First-principles data

AgIn₂SbBr₆ in Fm-3m | r2SCAN+rVV10 | magnetic moment per atom 0.00 μB/atom
PdHfTe₂ in P3m1 | r2SCAN+rVV10 | static relative permittivity 13.6
LiCdBO₃ in P-6 | PBE0 | E_g (PBE0) 4.63 eV
Ba₂La₂ZnW₂O₁₂ in R-3 | r²SCAN | isotopically pure average lattice thermal conductivity at 300 K (r2SCAN, BTE) 2.27 W/(m K) | relative weight of four-phonon processes in the scattering of heat-conducting phonons at 300 K (r2SCAN Boltzmann transport) 7 %
CuGa₂Si₂As₅ in C2 | a calculation of effective masses (r2SCAN on HSE06's structure, without spin-orbit coupling) | energy separation between the VBM and the opposite-spin valence band edge 0.00 eV | larger of mean m_e* and mean m_h* at the r²SCAN level 0.43 m_0
RhVO₄ in I4₁md | r²SCAN | theoretical band-gap energy 0.37 eV
NaCl-type SnTe | r2SCAN+rVV10 | volume 31.7 Å³/atom [measured: volume 31.45 Å³/atom (diffraction)]
CsCu₃O₂ in P-3m1, temperature: 300, bands: hse06, carriers: holes, doping: 19 | strained cells' stresses (r2SCAN) | longitudinal modulus M passed to AMSET 34 GPa
ZrTi₂O₆ in Imma | r²SCAN | volume 11.2 Å³/atom
GaNbO4 in C2/m | HSE06 | theoretical band-gap energy 5.13 eV
TeBr₂Cl₂ in P2/c | HSE06 | theoretical E_g (direct) 3.14 eV
RbClO₂ in Cmcm | r²SCAN | magnetic moment per atom 0.00 μB/atom
K₅V₃F₂₀ in P-1 | r2SCAN+rVV10 | volume 14.7 Å³/atom
CsSrBiO₃ in P6₃mc | r²SCAN | density 6.20 g/cm3 | signed distance to the hull of all other phases (positive above) 38 meV atom⁻¹ | crystal binding energy relative to isolated atoms 4.16 eV per atom
CaSeO₂ in P1 | optB86b-vdW | formation enthalpy -1.98 eV per atom
SrZn₃ZrN₄ in P4₂/m | r2SCAN with independent particles and HSE06's gap, at 589 nm | Δn at 589 nm (for hν < direct E_g) 0.092 | real part of the refractive index at 589 nm (provided the direct gap exceeds the photon energy) 2.63
CoNiBeSi in F-43m | r2SCAN, harmonic | r2SCAN wavenumber of the lowest Γ-point optical phonon (negative when imaginary) 260 1/cm | highest optical phonon frequency at the Gamma point calculated with r2SCAN without LO/TO splitting 426 1/cm | ω_min at cell-doubling q-points (r2SCAN, negative if imaginary) 164 1/cm | largest imaginary phonon frequency (r2SCAN, given as negative, 0 if none) 0 1/cm | ω_max (r2SCAN) 478 1/cm | average phonon frequency (r2SCAN) 306 1/cm
La₂Ir₂In in P4/mbm | r²SCAN | volume 23.8 Å³/atom
ordered W₀.₇₅Mo₀.₂₅Te₂ in P-6m2 | r2SCAN+D4 | formation enthalpy -0.14 eV per atom
PtRhSI₅ in P-1 | r2SCAN+rVV10 | hole effective mass in the heaviest direction 3.87 m_0 | VB1–VB2 splitting at the VBM 0.28 eV | minimum energy separation to the next conduction band for states near the CBM 0.32 eV | minimum splitting between the top two valence bands near the VBM 0.10 eV | electron effective mass along the lightest in-plane direction 0.67 m_0 | conduction-band effective mass ratio in the layer plane (heaviest to lightest direction) 6.0
CaTe₃ in P4/mmm | PBEsol, harmonic | PBEsol frequency of the lowest zone-center optical mode (imaginary given as negative) 39 1/cm | PBEsol wavenumber of the highest mode at q = 0 with no LO-TO correction 169 1/cm | lowest cell-doubling zone-boundary phonon frequency from PBEsol (imaginary frequencies given as negative) 17 1/cm | maximum lattice vibrational frequency at the PBEsol level 187 1/cm
InGaS₃ in Cmc2₁ | a calculation of effective masses (r2SCAN on HSE06+D3's structure, without spin-orbit coupling) | energy separation between the VBM and the opposite-spin valence band edge 0.00 eV
trigonal BiPO₄, temperature: 300 | r²SCAN | highest principal lattice thermal conductivity (LTC) at 300 K from an r2SCAN phonon BTE calculation 2.12 W/(m K) | isotopically pure average lattice thermal conductivity at 300 K (r2SCAN, BTE) 1.43 W/(m K) | relative weight of four-phonon processes in the scattering of heat-conducting phonons at 300 K (r2SCAN Boltzmann transport) 16 % | mean free path above which phonons carry half of the heat at 300 K (Boltzmann transport, r²SCAN) 20.7 nm
HgZnSiTe₄ in I-4 | evGW0 | theoretical band-gap energy 1.86 eV